Calculated properties

Calculations on Fe2Sn (space group No. 65) with r2SCAN+rVV10 yield a density of states within about 0.4 eV of the Fermi energy of 0.769 states/eV per atom and a maximum local spin moment of 2.372 μ_B.
With PBEsol, we obtain for WSiC2 (space group No. 8) (-0.5% uniaxial strain along [100]) (remark: doubtful: the average over energy may be far from the value at the Fermi level itself, and can even change the other way) a density of states within about 0.4 eV of the Fermi energy of 0.347 states/eV per atom.
With PBE, we obtain for tungsten dioxide (space group No. 205) a density of states within about 0.4 eV of the Fermi energy of 1.029 states/eV per atom.
Calculations on ZrNbN2 (space group No. 74) with WC yield a density of states within about 0.4 eV of the Fermi energy of 0.396 states/eV per atom.
Calculations on Pd2PSb2I (space group No. 4) (on the lattice of Pd2PSb2Br) with vdW-DF yield a density of states within about 0.4 eV of the Fermi energy of 0.412 states/eV per atom.
Calculations on PbSi5C5Sn (space group No. 156) with LDA (remark: doubtful) yield a density of states within about 0.4 eV of the Fermi energy of 0.157 states/eV per atom.
Calculations on Pt2Ge (space group No. 62) with r²SCAN yield a density of states within about 0.4 eV of the Fermi energy of 0.236 states/eV per atom.
With PBE, we obtain for ordered W0.5Mo0.5Al5 (space group No. 149) (at 12 GPa) a density of states within about 0.4 eV of the Fermi energy of 0.167 states/eV per atom.
Calculations on Re4S4SeTe3 (space group Pm) with optB88-vdW yield a density of states within about 0.4 eV of the Fermi energy of 0.298 states/eV per atom.
With LDA, we obtain for GaAl2B3N6 (space group No. 156) (at 2 GPa) a density of states within about 0.4 eV of the Fermi energy of 0.042 states/eV per atom.
Calculations on Mo3SnS4Se4 (space group No. 25) with GFN1-xTB (tight binding) (remark: doubtful: it relaxed to a cell whose proportions differ from the given one's by over 8%) yield a density of states within about 0.4 eV of the Fermi energy of 0.288 states/eV per atom.
Calculations on SrLiSn (space group No. 194) (+0.5% biaxial strain in the (0001) plane) with PBEsol (remark: doubtful) yield a density of states within about 0.4 eV of the Fermi energy of 0.220 states/eV per atom.
Experiment gives Ni2MnIn (Fm-3m) an ordered moment of 3.7 μB (for Mn, 15 K, XMCD). Calculations on Ni2MnIn (space group No. 221) with PBEsol yield a density of states within about 0.4 eV of the Fermi energy of 0.725 states/eV per atom, a spin polarisation near the Fermi level of -16.03 % and a maximum local spin moment of 3.395 μ_B.
With PW91, we obtain for Cs2LiTe3 (space group No. 63) (remark: doubtful) a density of states within about 0.4 eV of the Fermi energy of 0.434 states/eV per atom.
Calculations on ReMoO5 (space group No. 9) (at 4 GPa) with PBE (remark: doubtful: the average over energy may be far from the value at the Fermi level itself, and can even change the other way) yield a density of states within about 0.4 eV of the Fermi energy of 0.370 states/eV per atom.
With LDA, we obtain for Mo3ReS6Se2 (space group P3m1) (+3% shear strain between [1-100] and [11-20]) a density of states within about 0.4 eV of the Fermi energy of 0.243 states/eV per atom.
Calculations on HfNb3O8 (space group No. 71) (-2.4% biaxial strain in the (001) plane, other dimensions held) with r²SCAN yield a density of states within about 0.4 eV of the Fermi energy of 0.358 states/eV per atom, an E_strain of 30.21 meV atom⁻¹ and a half-trace of the in-plane stress tensor (compression negative) of -17.67 GPa.
Calculations on Cu3Sn4O12 (space group No. 204) with WC yield a density of states within about 0.4 eV of the Fermi energy of 0.315 states/eV per atom, a spin polarisation near the Fermi level of 36.31 % and a maximum local spin moment of 0.181 μ_B.
With LDA, we obtain for HfTiNbN3 (space group P-3m1) (+3% uniaxial strain along [0001], other dimensions held) a density of states within about 0.4 eV of the Fermi energy of 0.412 states/eV per atom.
In the lab, Ni (fcc, Fm-3m) shows an ordered moment of 0.6 μB (for Ni, 0 K, neutron diffraction). Calculations on fcc nickel (spins ferromagnetic) with AM05 yield a density of states within about 0.4 eV of the Fermi energy of 1.596 states/eV per atom, a spin polarisation near the Fermi level of -67.94 % and a maximum local spin moment of 0.675 μ_B.
Calculations on Fe3CoPdNi7 (space group No. 25) (+1.5% biaxial strain in the (001) plane) with PBEsol yield a density of states within about 0.4 eV of the Fermi energy of 0.842 states/eV per atom, a spin polarisation near the Fermi level of -56.71 %, a maximum local spin moment of 2.937 μ_B, an E_strain of 3.864 meV atom⁻¹ and a half-trace of the in-plane stress tensor (compression negative) of 3.717 GPa.
Calculations on ordered Ta0.5Nb0.5N (space group No. 51) with PBEsol yield a density of states within about 0.4 eV of the Fermi energy of 0.183 states/eV per atom.
With r2SCAN+rVV10, we obtain for MgMn2S4 (space group No. 227) a density of states within about 0.4 eV of the Fermi energy of 0.711 states/eV per atom, a spin polarisation near the Fermi level of -27.26 % and a maximum local spin moment of 2.600 μ_B.
Calculations on trimolybdenum phosphide (space group No. 121) (-2.25% uniaxial strain along [001]) with r2SCAN+D3(BJ)-ATM yield a density of states within about 0.4 eV of the Fermi energy of 0.647 states/eV per atom.